Simulation summary

[r2SCAN meta-GGA] monoclinic CuAg2NbS3Te in Cm, Cm site ordering, fraction of unlike pairs = 50%: volume = 26 Å³/atom
[DFT-LDA] tetragonal WO2 in I41/amd: volume = 10 Å³/atom; vs experiment: WO2 (P21/c): volume = 11.09 Å³/atom (diffraction)